Computed values

With PBEsol, we obtain for SiO2 (space group P213) (+2.4% uniaxial strain along [110]) a density of 2.091 g/cm³, a mean distance to the nearest neighbour of 1.615 Å, a shortest distance from O to its first shell of neighbours of 1.610 Å, a longest distance from O to its first shell of neighbours of 1.620 Å and a mean transverse strain of 0.450 %. Experiment gives unstrained SiO2 (hexagonal) a density of 2650 kg/m³ (298 K).
With LDA, we obtain for Zn₅MgO₆ (space group Cm, monoclinic) (+1.6% biaxial strain parallel to (001)) a calculated smallest direct gap of 0.983 eV.
Calculations on VTiSi2 (space group Cmmm) with r²SCAN yield a density of states within about 0.2 eV of the Fermi level of 0.608 states/eV per atom and a mean Fermi velocity of 3.515 10⁵ m/s.
With PBEsol, we obtain for Co₁₁Ti₅ (space group P4mm, tetragonal) (-0.8% biaxial strain parallel to (100)) a lattice constant c of 13.89 Å, a density of 8.057 g/cm³, a mean distance to the nearest neighbour of 2.440 Å, a shortest distance from Ti to its first shell of neighbours of 2.381 Å, a longest distance from Ti to its first shell of neighbours of 2.789 Å and a strain normal to the (100) plane of 1.011 %.
With PBE, we obtain for Al₂NP (space group P3m1, trigonal) a volume of 15.2 Å³ per atom.
Calculations on NbHf₂TiSi₄ (space group Pmmm, orthorhombic) with PBE yield a volume of 16.6 Å³ per atom.
With PET-MAD-S 1.6 (machine-learned potential), we obtain for Ni2CuSn (space group Ama2) (+1.2% biaxial strain in the (001) plane) a volume of 13.1 Å³ per atom. Measurements on unstrained Ni2CuSn (Fm-3m) find a volume of 13.05 Å³/atom (diffraction).
Calculations on InBNAs (space group R3m, rhombohedral) with LDA (remark: without LO-TO splitting) yield a highest zone-center phonon of 966 cm⁻¹.
With rev-vdW-DF2, we obtain for SnPbSe₃ (space group R3m, rhombohedral) a formation energy of -0.37 eV per atom.
Calculations on wurtzite AlP (space group P6₃mc, hexagonal) (uniaxially strained by +1% along [112̄0]) with LDA yield a calculated smallest direct gap of 2.268 eV. Experiment gives unstrained AlP (F-43m) a smallest direct gap of 3.6 eV (298 K, at zone centre).
With r²SCAN, we obtain for TiCoF₆ (space group Fm3̄m, cubic) (-3% biaxial strain parallel to (001)) (remark: not the ground state) a volume of 13.9 Å³ per atom.
Calculations on MgZn3Te4 (space group I-42m) with PBEsol yield a volume of 29.2 Å³ per atom.
Calculations on PdS₂ (space group Pa3̄, cubic) (same cell size and shape as PdSe₂) with LDA yield a density of states within about 0.4 eV of the Fermi level of 0.596 states/eV per atom, an elastic constant C11 of 21.10 GPa, an elastic constant C12 of 61.81 GPa and an elastic constant C44 of 29.80 GPa.
With LAK, we obtain for LiFePO4 (space group Pnma) a magnetic moment of 0.57 μB per atom. As measured, LiFePO4 (Pnma) has a saturation moment per atom of 0.6286 μB (orthorhombic olivine, single crystal, in a saturating field, 5 K, pulsed-field magnetization).
Calculations on SnSb2O6 (space group R3) (R3 order with 45% unlike pairs) with PBEsol yield a density of 5.540 g/cm³, a mean distance to the nearest neighbour of 2.040 Å, a lattice constant a of 5.626 Å and a lattice constant c of 30.06 Å.
With PBEsol+D3(BJ), we obtain for CuIn (space group P4/mmm) a calculated band gap of 0.00 eV.
With LAK, we obtain for NbHf₂CN₂ (space group Imm2, orthorhombic) a calculated band gap of 0.00 eV.
Calculations on ordered PbS₀.₇₅Te₀.₂₅ (space group P1, triclinic) with PET-OMAD-S (machine-learned potential) yield a volume of 27.5 Å³ per atom.
Calculations on 27R-SiC (space group R3m, rhombohedral) (+1% biaxial strain parallel to (0001)) with LDA yield a calculated band gap of 2.02 eV. Experiment gives unstrained SiC (phase not stated) a band gap of 2.3 eV (298 K, one of two polymorphs).
With HSE06@PBE, we obtain for ordered SrBr₀.₅I₁.₅ (space group P3m1, trigonal) a calculated smallest direct gap of 4.909 eV.
With SCAN, we obtain for ordered CdS₀.₅Te₀.₅ (space group P3m1, trigonal) (+1.5% biaxial strain in (0001), no Poisson relaxation) a calculated band gap of 0.41 eV.
Calculations on a freestanding sheet of GeSe with LDA yield a hole mass (harmonic mean over directions) of 0.120 m_e and a mean in-plane Young's modulus of the sheet of 48.90 N/m.
With PBE, we obtain for Mn3Co3AsP2 (space group P-62m) a formation energy of -0.48 eV per atom.
Calculations on MgZn2Te3 (space group Imm2) with mBJ yield a calculated smallest direct gap of 2.877 eV.
Calculations on Sn₆Cu₃AuCo₂ (space group P312, trigonal) (uniaxially strained by +1.2% along [112̄0]) with MACE-MPA-0 (machine-learned potential) yield an energy relative to the unstrained cell of 0.625 meV/atom and a uniaxial stress, positive in tension of 0.867 GPa.
Calculations on MnP-type NiSi with PBE (remark: without LO-TO splitting) yield a highest zone-center phonon of 398 cm⁻¹. As measured, NiSi (Pnma) has a highest zone-centre phonon of 398 cm⁻¹ (film, Raman scattering at room temperature).
Calculations on BiNaF₄ (space group R3̄m, rhombohedral) with LDA yield a calculated band gap of 4.44 eV.
With SevenNet-0 (machine-learned potential), we obtain for Pb2ZrTiO6 (space group Pmm2) (remark: without LO-TO splitting) a highest zone-center phonon of 714 cm⁻¹.
Calculations on SnGaTa₆ (space group P6̄m2, hexagonal) with PET-OMat-S (machine-learned potential) yield a formation energy of 0.03 eV per atom.
Calculations on VTiGe₄ (space group F222, orthorhombic) with LDA yield a density of states within about 0.2 eV of the Fermi level of 0.461 states/eV per atom.
With GFN1-xTB (tight binding), we obtain for W2S3Se (space group P3m1) (-1% biaxial strain in the (0001) plane) an energy relative to the unstrained cell of 2.548 meV/atom and a mean in-plane stress, positive in tension of -2.386 GPa.
With r²SCAN, we obtain for a freestanding sheet of ordered In₀.₅Ga₀.₅S (same cell size and shape as InGaSe₂) (remark: doubtful) an ionization energy of 6.41 eV.